- NbCo2Ga [I4/mmm]: r2SCAN+rVV10 computed band gap E_g 0.00 eV
- AlN [F-43m, #216], +3.38% shear strain between [110] and [001]: r²SCAN avg. NN distance r_NN 1.878 Å, minimum first-shell distance around N 1.878 Å, maximum first-shell N–neighbour separation r_max 1.906 Å
- FeSi [Pm-3m], +1% biaxial strain in the (001) plane: MVS (remark: doubtful) Fermi velocity averaged over the Fermi surface 1.796 10⁵ m/s
- Ge₃O₉SiSn [C2, #5]: MACE-MPA-0 (machine-learned potential) (remark: doubtful: the cell and its end members may not have kept one structure) enthalpy of mixing ΔH_mix from the C2 end members SnGe₄O₉ and SnSi₄O₉ 28.19 meV atom⁻¹
- ordered Si₀.₅Ge₀.₅ [Amm2, #38], on the lattice of SiSn: PET-OMat-S (machine-learned potential) lowest zone-centre optic mode frequency (negative when imaginary) 77.09 cm-1
- LaBiAl2O6 [R3]: HSE06+BSE 589 nm refractive index with excitonic contributions included 2.377
- F₆FeMg [R-3, #148], +1.6% biaxial strain in the (0001) plane: PET-OMat-S (machine-learned potential) lowest zone-centre optic mode frequency (negative when imaginary) 96.03 cm-1
- PdSnTe2 [R-3m]: PET-OMAD-S (machine-learned potential) G_VRH 26.90 GPa, modulus of elasticity (Hill average) 71.21 GPa, c11 104.6 GPa, c12 40.02 GPa, c13 58.45 GPa, c33 82.65 GPa
- ordered AlAs₀.₂Sb₀.₈ [R3m, #160], at 3 GPa: PET-MAD-S 1.6 (machine-learned potential) (remark: without LO-TO splitting) highest phonon wavenumber at q = 0 (without LO–TO splitting) 372 cm-1
- Al₂S₄Zn [P-42m, #111]: LDA+U average volume per atom 19.3 Å³/atom [observed: Al2S4Zn (Fd-3m): volume 17.88 Å³/atom (diffraction)]
- AgCdTiZn [P4mm, #99]: PET-OMAD-S (machine-learned potential) c44 65.22 GPa, ν_VRH 0.328, longitudinal acoustic velocity (polycrystalline average) 4.313 km s⁻¹, aggregate shear-wave velocity V_S 2.183 km s⁻¹, Debye temperature from elastic constants 286.5 K
- RuTi [P4/mmm, #123]: r²SCAN ρ_0 × λ (∥ c) 16.71 10⁻¹⁶ Ω m²
- CdI₆InTl [P312, #149]: PBEsol ΔE_f -0.72 eV per atom
- BrCaCsI₃K [Imm2, #44]: MACE-MPA-0 (machine-learned potential) average volume per atom 47.6 Å³/atom
- BiCu₂In [Pmmn, #59]: PET-OMat-S (machine-learned potential) (remark: without LO-TO splitting) highest phonon wavenumber at q = 0 (without LO–TO splitting) 217 cm-1
- AuCaCu [Imm2, #44]: HSE06 Debye temperature from elastic constants 212.4 K
- AgSiY [P6₃mc, #186]: r²SCAN ρ_0 × λ (∥ c) 179.2 10⁻¹⁶ Ω m²
- AuCs₅O₂Te [P4/mmm, #123]: OFR2 electron effective mass 1.01 m₀
- Ga3AlP2Bi2 [R3m]: HSE06 computed band gap E_g 0.00 eV
- CuPSn [P-62m, #189]: PBEsol ΔE_f 0.12 eV per atom
- Ge₄Pb₃Sn₅ [P3m1, #156]: WC DOS near E_F (about ±0.4 eV) 0.212 states/eV per atom
- PbSSe₂TeZn₃ [Cm, #8]: HSE06 largest normal-mode wavenumber at the simulation cell's Brillouin-zone center 272.9 cm-1
- BeHg₄Se₅ [I-4, #82], +1% biaxial strain in the (001) plane: HSE06 average volume per atom 26.5 Å³/atom
- Cu₂GaInTe₄ [I-42m, #121], +1% biaxial strain in the (001) plane: r²SCAN energy difference ΔE with respect to the unstrained lattice 1.175 meV atom⁻¹, mean biaxial stress (tension positive) 0.647 GPa
- Y6C3SeS2 [C2/m]: HISS average volume per atom 19.3 Å³/atom
- HNZn₂ [R-3m, #166]: HSE06 (remark: doubtful) computed band gap E_g 0.37 eV
- PbSe₄Sn₃ [Cmmm, #65]: r²SCAN average volume per atom 27.8 Å³/atom
- Al2PAs [R-3m], +2.4% biaxial strain in the (0001) plane: rVV10 DOS near E_F (about ±0.2 eV) 0.359 states/eV per atom
- SSe₂Sn₄Te [P4mm, #99]: PBEsol (remark: without LO-TO splitting) highest phonon wavenumber at q = 0 (without LO–TO splitting) 197 cm-1
- Hf₂InLi [P4/mmm, #123]: HISS bulk elastic modulus 92 GPa
- In₃Ni₂ [P-3m1, #164], +1.6% uniaxial strain along [11-20]: r²SCAN average volume per atom 17.7 Å³/atom [observed: unstrained In3Ni2 (P-3m1): volume 17.65 Å³/atom (diffraction)]
- Zr2Ta5NbO12 [P1]: r2SCAN+D3(BJ)-ATM reciprocal of the direction-averaged inverse hole effective mass 2.520 m₀